1. Ti2SiGe [Pmmm], +1.5% shear strain between [010] and [001]: PBE+SOC computed band gap E_g 0.00 eV
2. tetragonal SrCaTi2O6 [I-42m]: HSE06 computed band gap E_g 3.61 eV
3. monoclinic Ga6PAs3Sb2 [Cm], lattice parameters set to In6PAs3Sb2 values: r²SCAN+D3(BJ)-ATM computed band gap E_g 0.00 eV
4. C15 RbBi2, lattice parameters set to KBi2 values: LDA computed band gap E_g 0.00 eV; vs lab value: unstrained RbBi2 (Fd-3m): band gap 0 eV (a metal, no gap)
5. trigonal Bi3Te2S [P-3m1], (0001) in-plane biaxial strain of -1.6%: HSE06 (remark: doubtful: the gap is so narrow that the bands may be crossed or inverted) computed band gap E_g 0.10 eV
6. trigonal Ge2SbScTe5 [P3m1]: HSE06 computed band gap E_g 0.64 eV
7. trigonal CdZnSSe [P3m1], (0001) in-plane biaxial strain of +1%: HSE06@PBE computed band gap E_g 1.99 eV; vs lab value: Cd0.5Zn0.5S0.5Se0.5 (wurtzite, P63mc): band gap 2.45 eV (film, 300 K, optical transmission)
8. tetragonal BaAl4 [I4/mmm], -1.5% [001] uniaxial strain: LAK computed band gap E_g 0.00 eV
9. B2NP [P-6m2]: HSE06 computed band gap E_g 0.66 eV
10. orthorhombic BaAl2Si2 [Pnma], (001) in-plane biaxial strain of -2.25%: LDA computed band gap E_g 0.00 eV
11. monoclinic In4P2AsSb [Pm], +1.5% [001] uniaxial strain: HSE06 (remark: doubtful: the step to a band edge, which was taken from another method's bands, may not hold here) computed band gap E_g 0.00 eV
12. hexagonal Tl3ClBr2 [P-6m2], (0001) in-plane biaxial strain of +1.2%: PBEsol computed band gap E_g 1.99 eV
13. cubic In3GaP4 [P-43m]: HSE06 computed band gap E_g 1.47 eV; vs lab value: In0.75Ga0.25P (P63mc): band gap 1.6 eV (nanostructure, 10 K, photoluminescence assigned to band-to-band emission)
14. InGaZnO4 [R3m], +0.8% biaxial strain in the (0001) plane: r²SCAN+SOC computed band gap E_g 1.55 eV; vs lab value: unstrained InGaZnO4 (R-3m): band gap 3.27 eV (powder, optical gap)
15. orthorhombic perovskite BaZrS3, +3% (100) biaxial strain, out-of-plane dimension fixed: HSE06@PBE computed band gap E_g 1.81 eV; vs lab value: unstrained BaZrS3 (Pnma): band gap 1.78 eV (powder, diffuse reflectance)
16. trigonal GeSi5 [P3m1], at a pressure of 4 GPa: GW (G0W0@PBE) computed band gap E_g 0.92 eV
17. monoclinic Hf3TiN4 [C2/m], (010) in-plane biaxial strain of +1.5%: PBEsol computed band gap E_g 0.00 eV
18. cubic LiPtInPb [F-43m]: SCAN computed band gap E_g 0.00 eV
19. rhombohedral Cd2Hg2ZnTe5 [R3m], (0001) in-plane biaxial strain of +1.5%: PBE computed band gap E_g 0.00 eV
20. trigonal GeSi3O8 [P3], -4.5% uniaxial deformation along [1-100], cell otherwise fixed: HSE06@PBE computed band gap E_g 6.71 eV
21. orthorhombic ZrSi2O6 [C222], at a pressure of 1.5 GPa: r²SCAN computed band gap E_g 5.62 eV
22. cubic Ba2HfTiO6 [Fm-3m]: r²SCAN0 computed band gap E_g 5.04 eV; vs lab value: BaHf0.5Ti0.5O3 (alloy, amorphous): optical gap 4.6 eV (film, spectroscopic ellipsometry)
23. trigonal In4GaAlAs6 [P3m1], (0001) in-plane biaxial strain of +0.8%: LDA computed band gap E_g 0.00 eV
24. monoclinic GeSi2N4 [Cc], -3% [001] uniaxial strain: HSE06@PBE computed band gap E_g 4.88 eV
25. BeGa2O4 [P21/m]: PBE computed band gap E_g 2.62 eV
26. PdPtNi2 [Cmmm]: LDA (VWN) computed band gap E_g 0.00 eV
27. monoclinic Co2PtNi [C2/m], +3.6% (001) biaxial strain, out-of-plane dimension fixed: PBEsol computed band gap E_g 0.00 eV
28. trigonal RbAgGeF6 [P3m1]: WC computed band gap E_g 2.93 eV
29. tetragonal YPbPSe [P4/mmm], lattice parameters set to YPbPS values: PBEsol computed band gap E_g 0.00 eV
30. VSnS4, isolated sheet, -1% in-plane biaxial strain: r²SCAN computed band gap E_g 0.00 eV
31. trigonal HgCdSTe [P3m1], +1.5% uniaxial deformation along [11-20], cell otherwise fixed: HSE03 (remark: doubtful: the gap is so narrow that the bands may be crossed or inverted) computed band gap E_g 0.13 eV
32. monoclinic WMoS2Se2 [Cm]: GFN1-xTB (tight binding) computed band gap E_g 0.87 eV; vs lab value: WMoS2Se2 (alloy, P63/mmc): optical gap 1.74 eV (nanostructure, UV-Vis absorbance)